Calculated properties

PET-OMAD-S (machine-learned potential) gives SnSiO4 [I41md] a bulk modulus B0 of 212 GPa.

DFT (PBEsol) gives cubic CrV3 [Fm-3m] a bulk modulus B0 of 216 GPa.

Measurements on MgS (Fm-3m) find a bulk modulus of 78.9 GPa (powder, high-pressure equation of state). DFT (PBEsol) gives B1 MgS (under uniaxial strain of -3% in the [110] direction) a bulk modulus B0 of 84 GPa.

PET-OMAD-S (machine-learned potential) predicts that β-SrBr2 [Fm-3m] has a bulk modulus B0 of 30 GPa.

In the lab, CaO (Fm-3m) shows a bulk modulus of 113 GPa (lime, 298 K). PET-OMAD-S (machine-learned potential) gives CaO a bulk modulus B0 of 110 GPa.

PET-OMAD-S (machine-learned potential) predicts that orthorhombic Co2Si2Zr [Fmmm] has a bulk modulus B0 of 182 GPa.

PET-OMAD-S (machine-learned potential) gives InBP2 [P3m1] a bulk modulus B0 of 89 GPa.

DFT (r2SCAN) predicts that tetragonal Al5CuRuW [P4/mmm] has a bulk modulus B0 of 167 GPa.

DFT-LDA gives cubic Sn3SrTe4 [Pm-3m] a bulk modulus B0 of 49 GPa.

DFT (PBEsol) gives tetragonal AlGa2PSb2 [I-4m2] a bulk modulus B0 of 60 GPa.

PET-OMAD-S (machine-learned potential) gives Al2PN [P-4m2] a bulk modulus B0 of 123 GPa.

DFT (r2SCAN) gives cubic Mo2RuW [Fm-3m] a bulk modulus B0 of 290 GPa.

When GaP (F-43m) is measured, the bulk modulus is 88.7 GPa (zincblende). DFT (PBEsol) predicts that GaP has a bulk modulus B0 of 85 GPa.

DFT (PBEsol) predicts that cubic InN4Ti3 [Pm-3m] has a bulk modulus B0 of 259 GPa.

DFT (PBEsol) gives trigonal ordered Mg0.5Zn0.5Te [P3m1] a bulk modulus B0 of 42 GPa.

PET-OMAD-S (machine-learned potential) predicts that hexagonal BeSiTi [P6_3/mmc] has a bulk modulus B0 of 126 GPa.

DFT (PBE) gives tetragonal InN2Y [P-4m2] a bulk modulus B0 of 113 GPa.

MACE-MPA-0 (machine-learned potential) predicts that tetragonal Ag3Ti [P4/mmm] has a bulk modulus B0 of 90 GPa.

PET-OMAD-S (machine-learned potential) gives antiperovskite Sc3InN [Pm-3m] a bulk modulus B0 of 108 GPa.

MACE-MPA-0 (machine-learned potential) predicts that monoclinic Mo2TaTi [P2/m] has a bulk modulus B0 of 213 GPa.

GFN1-xTB (tight binding) gives tetragonal Si5Sn [I-4m2] a bulk modulus B0 of 81 GPa.

MACE-MPA-0 (machine-learned potential) gives tetragonal B2InN2P [I-4m2] (remark: doubtful: it relaxed to a cell whose proportions differ from the given one's by over 8%) a bulk modulus B0 of 163 GPa.

DFT (r2SCAN) gives tetragonal Al2CuIr [P4/mmm] a bulk modulus B0 of 185 GPa.

DFT (PBEsol) gives tetragonal ordered ZnS0.5Te0.5 [P-4m2] ((001) in-plane biaxial strain of +2.4%) a bulk modulus B0 of 57 GPa.